1. NaSbO2 (C2/c): TASK orientationally averaged effective hole mass (harmonic average) 1.119 m₀
2. magnesium selenate (I-4), under biaxial strain of +1.5% in the (001) plane, other dimensions fixed: HSE06+BSE EB of the lowest-lying direct exciton 2.988 eV, lowest bright exciton energy 4.638 eV, index of refraction at 589 nm (excitons included) 1.558
3. rutile MgF2 (P42/mnm): RPA@r²SCAN formation enthalpy -3.82 eV/atom [measured: formation enthalpy -3.883 eV/atom (298 K, fluorine bomb calorimetry)]
4. Cd6Zn2SSe7 (P3m1): HISS theoretical bandgap 2.06 eV
5. NaLi2As (R3m): DFT-PBEsol (remark: doubtful) orientationally averaged effective hole mass (harmonic average) 0.227 m₀
6. La2P (I41/amd): GAM elastic constant C33 50.05 GPa, elastic constant C44 17.92 GPa, Voigt-Reuss-Hill Poisson ratio ν_VRH 0.248, speed of sound (longitudinal, polycrystalline) 3.641 km s⁻¹, transverse wave speed cT in a polycrystalline solid 2.107 km s⁻¹, Debye temperature (elastic) 213.5 K
7. CoRu7 (Fm-3m): DFT-r2SCAN (remark: without LO-TO splitting) highest-frequency Γ mode without LO–TO splitting 208 cm^-1
8. SnSiGe2 (Pm): DFT-PBEsol electronic DOS in a window of about ±0.4 eV centered on the Fermi energy 0.076 states/eV per atom, frequency of the highest optical mode at Γ in the computed cell 374.6 cm^-1, formation energy referenced to the R3m phases of SnGe3 and SnSi3 2.433 meV per atom
9. δ-TaNO, biaxially strained by -4.5% in the (001) plane: DFT-PBEsol E(ε) − E(0) 54.55 meV per atom, avg. in-plane stress (+ = tension) -13.51 GPa
10. Sc2Ni2Sn (Cmmm): PET-OMat-S (machine-learned potential) volume 17.5 A^3/atom [measured: Sc2Ni2Sn (P4/mbm): volume 17.00 Å³/atom (diffraction)]
11. InGa2P2As (I-4m2), P = 3 GPa: DFT-r2SCAN volume 22.0 A^3/atom
12. Y2ErAuZn2 (P-3m1): PET-OMat-S (machine-learned potential) formation enthalpy -0.55 eV/atom
13. SrCu2Ge (R-3m), on the lattice of SrCu2Sn: DFT-HSE06 electronic DOS in a window of about ±0.2 eV centered on the Fermi energy 0.209 states/eV per atom, ⟨vF⟩ 7.659 10⁵ m/s
14. orthorhombic indium vanadate: DFT (LDA) (remark: doubtful: it includes the strain energy of another functional's geometry) formation enthalpy -2.34 eV/atom
15. MgCu2SnTe4 (I-42m): DFT-HSE06 volume 30.2 A^3/atom
16. Sb3AlNAs3 (Cm): MS-PBEl formation enthalpy 0.16 eV/atom
17. VFeF6 (R-3), +2% biaxial strain in the (0001) plane: DFT-r2SCAN (remark: doubtful: the reference from which the result counts may be unsound) E(ε) − E(0) -26.94 meV per atom
18. Pb5SnS2Te4 (Pm), under biaxial strain of -3.6% in the (100) plane, other dimensions fixed: DFT-r2SCAN average nearest-neighbour interatomic distance 2.999 angstrom, minimum first-shell coordination distance d_min of Pb 2.941 angstrom, longest Pb–X distance (X = first-shell neighbor) 3.319 angstrom
19. PtSi4C4Sn (P3m1), +0.5% biaxial strain in the (11-20) plane: DFT-PBEsol electronic DOS in a window of about ±0.2 eV centered on the Fermi energy 0.155 states/eV per atom, E(ε) − E(0) 0.739 meV per atom, avg. in-plane stress (+ = tension) 1.977 GPa
20. K2AuBi (Cmcm): DFT-r2SCAN volume 35.6 A^3/atom
21. HfTiZn4Al2 (P-6m2): r²SCAN+SOC theoretical bandgap 0.00 eV
22. MgZn3Se4 (P-4m2), at the lattice parameters of MgZn3S4: PBEsol0 theoretical Eg^dir 3.834 eV
23. Li2NaTaS4 (P-42m): r²SCAN+D3(BJ) static dielectric constant 3.7
24. zinc hexafluorostannate (Fm-3m): r²SCAN0 theoretical bandgap 7.35 eV